[rev-vdW-DF2] Li2MoTe4 [I-42m]: average volume per atom = 32.1 Å³ per atom
[PET-OMat-S (machine-learned potential)] monoclinic Zr2Ta2NbRu [C2/m, monoclinic]: average volume per atom = 19.5 Å³ per atom
[r2SCAN] trigonal SrCu2PbSb2 [P-3m1, trigonal]: average volume per atom = 25.5 Å³ per atom
[BEEF-vdW] monoclinic TaMnSe5 [P2_1/m, monoclinic], spins alternating (010) planes: average volume per atom = 23.7 Å³ per atom
[PET-OMAD-S (machine-learned potential)] orthorhombic Ga3N2P [Cmc2_1, orthorhombic]: average volume per atom = 13.8 Å³ per atom
[PBEsol] cubic Zr4BN3 [Pm-3m, cubic]: average volume per atom = 12.3 Å³ per atom
[MACE-MPA-0 (machine-learned potential)] cubic InCr4NiSe8 [F-43m, cubic]: average volume per atom = 21.3 Å³ per atom
[PBEsol] tetragonal Ag2InSbSe4 [I-4m2, tetragonal], +1% biaxial strain in the (001) plane: average volume per atom = 22.5 Å³ per atom
[BEEF-vdW] monoclinic ScIn2SiS2 [C2/c, monoclinic], at 4 GPa: average volume per atom = 21.4 Å³ per atom
[MACE-MPA-0 (machine-learned potential)] cubic HoMg2 [Fd-3m, cubic]: average volume per atom = 25.9 Å³ per atom
[r2SCAN] tetragonal Rb2CaF2I2 [I4/mmm, tetragonal]: average volume per atom = 29.5 Å³ per atom
[r²SCAN+rVV10] rhombohedral InB4N2P3 [R3m, rhombohedral]: average volume per atom = 11.2 Å³ per atom
[SevenNet-0 (machine-learned potential)] monoclinic Ge5Se7 [C2/m, monoclinic], +2% uniaxial strain along [100]: average volume per atom = 26.0 Å³ per atom
[PBEsol] tetragonal NbMo2O6 [P4_2/mnm, tetragonal], +3% biaxial strain in the (100) plane: average volume per atom = 11.4 Å³ per atom
[SevenNet-l3i5 (machine-learned potential)] orthorhombic Pt5Au [Cmmm, orthorhombic]: average volume per atom = 16.1 Å³ per atom
[r2SCAN] Cr2Se3 [P-31c]: average volume per atom = 20.4 Å³ per atom [experimental value: Cr2Se3 (R-3): volume 19.49 Å³/atom (diffraction)]